Simulation summary

Compound	Space group	Theory	Result	experiment
triclinic ordered AlTe$_{0.5}$S$_{2.5}$	P1	r2SCAN+rVV10, without spin-orbit coupling, at 300 K	electron effective mass for density of states calculations 1.37 mₑ; hole DOS mass 6.73 mₑ	-
tetragonal Eu$_{2}$MnO$_{7}$Si$_{2}$	P$\bar{4}$2$_{1}$m	DFT (r2SCAN)	average volume per atom 14.1 A^3/atom	volume = 14.25 Å³/atom (293 K, diffraction)
triclinic B$_{15}$GaNi$_{8}$O$_{32}$	P1	r2SCAN+U	average volume per atom 7.9 A^3/atom	-
orthorhombic MoTa(110) slab	Cmmm	r2SCAN+rVV10	electron work function 4.35 eV	-
tetragonal SiZr$_{3}$	P4$_{2}$/n	r2SCAN, Reuss's bound at 300 K	Reuss bulk modulus K$_{R}$ at room temperature (r2SCAN) 114.9 GPa	-
orthorhombic NbPZr(210) slab	Pnma	DFT (r2SCAN)	electron work function 3.89 eV	-
monoclinic FeSb$_{2}$Se$_{4}$	C2/m	r2SCAN+rVV10	calculated density 5.76 g/cm3; decomposition energy (negative if stable) 39 meV atom⁻¹; E$_{coh}$ 3.32 eV atom⁻¹	-
tetragonal ordered Mg$_{0.5}$Cd$_{0.5}$SiP$_{2}$(103) slab	I$\bar{4}$	r2SCAN+rVV10	γ$_{surf}$ 1.12 J/m2	-